DFT results

SrGeP2O8 in #12 / DFT-r2SCAN / mean atomic volume: 12.2 Å³/atom; vs experimental value: SrGeP2O8 (C2/c): volume 12.17 Å³/atom (293 K, diffraction)
intermetallic Ti5CrMn6 in #71 / DFT-r2SCAN / longest Ti–X distance (X = first-shell neighbor): 2.936 angstrom
Cs3KRb2O6 in Imm2 / B1WC / calculated band gap Eg: 3.27 eV
intermetallic Ga2RuIr in #225 / DFT-HSE06 / Poisson's ratio νH in the Hill approximation: 0.291 / polycrystalline longitudinal elastic wave velocity vl: 5.506 km s⁻¹ / speed of sound (shear waves, polycrystal): 2.990 km s⁻¹ / θD from elastic constants: 416.8 K
RbHgCO3F in #187 / SevenNet-0 (machine-learned potential) / C44: 13.20 GPa / Poisson's ratio νH in the Hill approximation: 0.364 / polycrystalline longitudinal elastic wave velocity vl: 3.560 km s⁻¹ / speed of sound (shear waves, polycrystal): 1.645 km s⁻¹ / θD from elastic constants: 219.4 K
arsenic dioxide in #141 / DFT (LDA) / calculated band gap Eg: 0.00 eV
Ga2CS in #122 / HSEsol / mean atomic volume: 15.4 Å³/atom
Ge6S2SeTe3 in #12 / revTPSS / calculated direct gap Eg,dir: 0.204 eV
ScAs3Se4Te2 in #8 / rev-vdW-DF2 / average electron effective mass: 0.26 m_0
C3Si in #51, biaxial ε∥ = +1.5%, (001) plane / r2SCANh / calculated band gap Eg: 1.62 eV
hafnium tungsten oxide Hf3WO8 in #115 / DFT-PBEsol / formation energy per atom: -2.99 eV atom⁻¹
intermetallic BaCoCu2 in #166 / DFT-r2SCAN / net spin moment: 0.53 μB/atom
sodium uranate(V) in #221 / DFT-PBEsol (remark: doubtful: the gap is so narrow that the bands may be inverted) / average electron effective mass: 2.44 m_0
niobium tungsten hafnium oxide Nb2WHfO8 in #65 / WC / mean atomic volume: 11.8 Å³/atom
Mg2Hg4SSe5 in #156, biaxial ε∥ = -3%, (0001) plane / DFT-r2SCAN / total energy per atom referenced to zero strain: 13.29 meV atom⁻¹ / avg. in-plane stress (+ = tension): -2.525 GPa
Pb4Zn2N2AsP in #6 / MACE-MPA-0+D3(BJ) (machine-learned potential) (remark: doubtful: it relaxed to a cell whose proportions differ from the given one's by over 8%) / mean atomic volume: 22.4 Å³/atom
intermetallic MnFe2 in #69, +1.6% (001) biaxial strain, out-of-plane dimension fixed / DFT-r2SCAN / DOS near EF (about ±0.2 eV): 0.768 states/eV per atom / mean Fermi velocity ⟨vF⟩: 3.619 10⁵ m/s / DOS spin polarization near EF: 44.83 % / highest spin moment of any atom: 2.480 Bohr magnetons
ZrVSi2O7 in #5, spins antiparallel between neighbouring (010) planes / DFT-r2SCAN (remark: doubtful) / energy relative to the solution obtained from ferromagnetic initial spins: -0.37 meV per V atom
thallium cadmium chromium bromide TlCdCrBr6 in #149 / rMS-RPBEl / net spin moment: 0.33 μB/atom
intermetallic Cr4Al23 in #194 / SevenNet-0 (machine-learned potential) / formation energy per atom: -0.15 eV atom⁻¹
mercury monoxide in #154, biaxial ε∥ = -0.75%, (10-10) plane / r2SCAN-L / average electron effective mass: 1.92 m_0
PuIr3B2 in P6/mmm, +2.4% biaxial strain in the (0001) plane, other dimensions held / DFT-r2SCAN / calculated band gap Eg: 0.00 eV
C16H11ClO in #1 / r2SCAN+D3(BJ) / harmonic mean of the directional hole effective masses: 2.615 m_0
IrPd2 in I4/mmm, on the lattice of CoPd2 / PET-OMat-S (machine-learned potential) / C44: 157.4 GPa / Poisson's ratio νH in the Hill approximation: 0.342 / polycrystalline longitudinal elastic wave velocity vl: 5.250 km s⁻¹ / speed of sound (shear waves, polycrystal): 2.571 km s⁻¹ / θD from elastic constants: 356.9 K